According to RPBE, monoclinic ordered Sn0.5Ge0.25Si0.25O2 in C2 has a computed maximum gap around the Fermi energy of 2.846 eV and a computed energy separation between the highest filled and lowest empty states of 2.846 eV.
According to SCAN, a neutral Cd vacancy in CdP2 in Pna21 (24-atom cell) has a computed maximum gap around the Fermi energy of 1.493 eV and a computed energy separation between the highest filled and lowest empty states of 0.000 eV. In the lab, undoped CdP2 (P43212) shows a band gap of 2.06 eV (single crystal, 300 K).
At the DFT (r2SCAN) level, a neutral tellurium-site vacancy (site 2 of 3) in rhombohedral Mg7SeTe6 in R-3m (42-atom supercell) (remark: doubtful) shows a computed maximum gap around the Fermi energy of 0.932 eV.
At the PBE+D3(BJ) level, substitutional tin on the indium site in rhombohedral ordered In0.5GaAl0.5O3 in R3 (substitution level 1/4) shows a computed maximum gap around the Fermi energy of 2.528 eV and a computed energy separation between the highest filled and lowest empty states of 0.000 eV.
At the hybrid DFT (HSE06) level, substitutional tantalum on the titanium site in rutile (titanium dioxide) (25% Ta doping, -1% biaxial strain in the (001) plane) shows a computed maximum gap around the Fermi energy of 2.997 eV, a computed energy separation between the highest filled and lowest empty states of 0.000 eV, a total spin magnetic moment of the cell of 1 μ_B and a largest local spin magnetic moment μ_spin of 0.384 μ_B. Experiment gives undoped TiO2 (rutile, P42/mnm) a band gap of 3.05 eV (298 K).
According to DFT-LDA, a neutral Mg-on-Si antisite in Mg2SiO4 in Fd-3m (56-atom cell) has a computed maximum gap around the Fermi energy of 4.649 eV and a computed energy separation between the highest filled and lowest empty states of 0.000 eV. In experiments on undoped Mg2SiO4 (forsterite, Pnma), the optical gap is 7.5 eV (single crystal, onset of absorption, possibly excitonic, band gap may be higher, optical transmission).
At the DFT (PBEsol) level, substitutional selenium on the chlorine site in trigonal Ca2AsCl in P3m1 (substitution level 1/9) shows a computed maximum gap around the Fermi energy of 1.649 eV and a computed energy separation between the highest filled and lowest empty states of 0.000 eV.
At the hybrid DFT (HSE06) level, substitutional aluminum on the silicon site in monoclinic GeSi2O6 in C2 (25% Al-doped) shows a computed maximum gap around the Fermi energy of 5.144 eV, a computed energy separation between the highest filled and lowest empty states of 0.000 eV, a total spin magnetic moment of the cell of 1 μ_B and a largest local spin magnetic moment μ_spin of 0.248 μ_B.
According to hybrid DFT (HSE06), a neutral H interstitial in RbH in I4/mmm (under -2% of biaxial strain in the (001) plane, 32-atom cell) has a computed maximum gap around the Fermi energy of 2.201 eV, a computed energy separation between the highest filled and lowest empty states of 1.095 eV and a largest local spin magnetic moment μ_spin of 0.032 μ_B. Experiment gives undoped RbH (Fm-3m) a band gap of 4.91 eV (powder, optical transmission).
According to hybrid DFT (HSE06), cubic cesium zirconium iodide has a computed maximum gap around the Fermi energy of 2.635 eV and a computed energy separation between the highest filled and lowest empty states of 2.635 eV.
At the HSE06@PBE level, trigonal Cd2ZnSTe2 in P3m1 shows a computed maximum gap around the Fermi energy of 1.000 eV and a computed energy separation between the highest filled and lowest empty states of 1.000 eV.
At the PBE+D3 level, substitutional sulfur on the bromine site (next to 3 Pb) in trigonal Pb2SnBr2I4 in P3m1 (substitution level 1/8) shows a computed maximum gap around the Fermi energy of 1.926 eV and a computed energy separation between the highest filled and lowest empty states of 0.000 eV.